PdGa₂Br₄Cl₂ (space group I4/mmm)
functional: PBEsol
volume: 25.4 Å³ per atom

cesium uranyl chloride (space group C2/m), +4.5% biaxial strain in the (010) plane
functional: r2SCAN+SOC
volume: 31.4 Å³ per atom
observed: unstrained Cs2UO2Cl4 (C2/m): volume = 28.39 Å³/atom (20 K, diffraction)

MnGe₃S₄ (space group Pmmm)
functional: MACE-MPA-0 (machine-learned potential)
remark: not the ground state
volume: 19.5 Å³ per atom

La6In2AlGe (space group F222)
functional: HSE06
volume: 30.6 Å³ per atom

hcp tin
functional: r²SCAN
volume: 27.0 Å³ per atom
observed: Sn (I41/amd): volume = 27.06 Å³/atom (298 K, diffraction)

C2H6Hg (space group P21/c)
functional: rVV10
volume: 10.7 Å³ per atom

PbBi₂S₄ (space group R3̄m), -1% biaxial strain in the (0001) plane
functional: vdW-DF-C09
volume: 25.4 Å³ per atom
observed: unstrained PbBi2S4 (Pnma): volume = 24.86 Å³/atom (diffraction)

TaNb2CrN4 (space group R3m)
functional: PET-OMat-S (machine-learned potential)
volume: 10.4 Å³ per atom

RuAl₃ (space group P6₃/mmc)
functional: rSCAN
volume: 15.2 Å³ per atom

In2Al3As4Sb (space group Imm2)
functional: PET-OMat-S (machine-learned potential)
volume: 27.1 Å³ per atom

ordered Rb₂Te₀.₅S₀.₅Se₂ (space group Cm), +2.4% biaxial strain in the (100) plane
functional: HSE06
volume: 37.0 Å³ per atom

ordered Cs₀.₅Rb₀.₅Br₀.₅I₀.₅ (space group P4/mmm), -1% uniaxial strain along [100]
functional: PBEsol
volume: 48.4 Å³ per atom

Au₂In (space group Pnma)
functional: PET-OMat-S (machine-learned potential)
volume: 19.9 Å³ per atom

ordered Mg₀.₂₅Hg₀.₂₅Zn₀.₅Te₀.₅Se₀.₅ (space group P1)
functional: HSE06
volume: 28.4 Å³ per atom

CaCu₃O₄ (space group Cmmm), -1% uniaxial strain along [010]
functional: r²SCAN
volume: 11.9 Å³ per atom

ramsdellite TiO2 (space group Pnma), +1% biaxial strain in the (100) plane
functional: HSE06
volume: 11.5 Å³ per atom
observed: unstrained TiO2 (Pnma): volume = 11.43 Å³/atom (diffraction)

Mg₃Al₂SiO₈ (space group Cm), -0.5% biaxial strain in the (010) plane
functional: PBEsol
volume: 9.9 Å³ per atom

BaYCu₂Pb₂ (space group P3̄m1)
functional: AM05
volume: 25.7 Å³ per atom

Co₅CuAl₄ (space group P4/mmm), at 2.5 GPa
functional: vdW-DF2
remark: doubtful
volume: 11.9 Å³ per atom

VCuCd₂ (space group P4/mmm)
functional: LDA
volume: 15.6 Å³ per atom

La₃RuGa₂Zn₃ (space group P6̄2m)
functional: r2SCAN+SOC
volume: 22.0 Å³ per atom

YCu3P2 (space group P-3m1)
functional: PBEsol
volume: 14.4 Å³ per atom

Ir₂Pt₃ (space group R3̄m)
functional: TM
volume: 14.7 Å³ per atom

Ba₂PbWO₆ (space group C2/m)
functional: LDA
volume: 15.6 Å³ per atom

C₁₂H₈O₄S₄ (space group C222₁)
functional: r2SCAN+D3(BJ)
volume: 10.7 Å³ per atom
observed: volume = 11.22 Å³/atom (293 K, diffraction)

Fe₄RhPd₃ (space group P4/mmm)
functional: PBEsol
volume: 13.1 Å³ per atom

BeZnSeTe (space group Pmm2)
functional: r2SCAN+D3(BJ)
volume: 22.1 Å³ per atom

CuAgIrBr6 (space group R3), -1.2% biaxial strain in the (0001) plane
functional: r2SCAN+D3(BJ)
volume: 24.8 Å³ per atom

MoAg2Co (space group Cmcm)
functional: MACE-MPA-0 (machine-learned potential)
volume: 15.6 Å³ per atom

C₄H₈I₄Sn (space group P4̄2₁c), +1.5% biaxial strain in the (110) plane
functional: LDA
volume: 17.4 Å³ per atom
observed: unstrained C4H8I4Sn (P-421c): volume = 19.25 Å³/atom (298 K, diffraction)

Co₁₀CuPd (space group P6̄m2)
functional: EAM (force field)
volume: 11.6 Å³ per atom

SrMg4Ge3 (space group P4/mmm)
functional: r²SCAN
volume: 22.6 Å³ per atom